First-principles data

Compound; Symmetry; measured; Theory; Remark; Formation energy [eV per atom]
rhombohedral WNi3TiHf; R3m; -; SCAN; doubtful: it includes the strain energy of another functional's geometry; -0.24
tetragonal In4Zn2TiZr5; I4/mmm; -; r²SCAN+SOC; -; -0.36
orthorhombic AlCuNi2; Pmmm; AlCuNi2 (alloy, Pm-3m): formation enthalpy -155.6 kJ/mol (high-temperature direct reaction calorimetry); MACE-MPA-0 (machine-learned potential); -; -0.35
hexagonal PtY; P6_3/mmc; PtY (phase not stated): formation enthalpy -208 kJ/mol (298 K, high temperature calorimetry); DFT (PBEsol); -; -1.16
Mg6Tl2N; Fm-3m; -; r²SCAN+D3(BJ); -; -0.31
CaSiF6; Fm-3m; CaSiF6 (tetragonal): formation enthalpy -2824 kJ/mol (298.15 K); DFT-LDA; -; -3.76
cubic Be3MgSe4; P-43m; -; PET-OMAD-S (machine-learned potential); -; -0.84
rhombohedral SnLa2Te; R-3m; -; DFT (PBEsol); -; -1.19
tetragonal SrKSb; P4/nmm; -; DFT (PBEsol); -; -0.74
BaY4Ca; P4/mmm; -; DFT (r2SCAN); -; 0.15
BaSrZnGe; Amm2; -; DFT-LDA; -; -0.42
Mo2Mn3Si; R-3m; -; r²SCAN+rVV10; -; -0.19
monoclinic Pd2Ta3HfSi4; Cm; -; DFT (r2SCAN); -; -0.68
niobium indium carbide MAX phase; -; -; DFT (r2SCAN); -; -0.55
orthorhombic Zn2Pd3CdMg2; Immm; -; DFT (PBEsol); -; -0.51
cubic LuBa2PO6; Fm-3m; -; DFT (r2SCAN); -; -3.06
orthorhombic SnSrSSe; Pmm2; -; DFT (r2SCAN); -; -1.41
trigonal PdTeSe; P3m1; -; optB86b-vdW; -; -0.32
Mg3HgSe2Te2; P3m1; -; DFT (PBEsol); -; -0.80
tetragonal HfTiGe; P4/nmm; -; MS0; -; -0.46
tetragonal SnCu2Au; I-4m2; -; hybrid DFT (HSE06); doubtful: it includes the strain energy of another functional's geometry; -0.04
orthorhombic Mo2NbC; Cmcm; -; PET-MAD-S 1.6 (machine-learned potential); -; -0.04
Ag4Sn; I4/m; -; hybrid DFT (HSE06); -; -0.02
monoclinic AuKRbP; P2_1/m; -; DFT (r2SCAN); -; -0.58
MnCu4In; F-43m; -; DFT (PBEsol); -; 0.06
SrCaY2Au4Zn4; C2/m; -; DFT (PBEsol); -; -0.63
cubic CS2 (carbon bisulfide); Pa-3; -; rVV10; -; 0.13
Li2SnI6; R-3; -; rev-vdW-DF2; doubtful: it includes the strain energy of another functional's geometry; -1.04
tetragonal Co3GeAl2; P4/mmm; -; DFT (r2SCAN); -; -0.35
rhombohedral In4GaAs2Bi3; R3m; -; DFT (r2SCAN); -; -0.15
monoclinic ordered InSe0.5S0.5; P2/m; -; WC; doubtful: it includes the strain energy of another functional's geometry; -0.48
cubic Bi3CdN; Pm-3m; -; TM; -; 0.44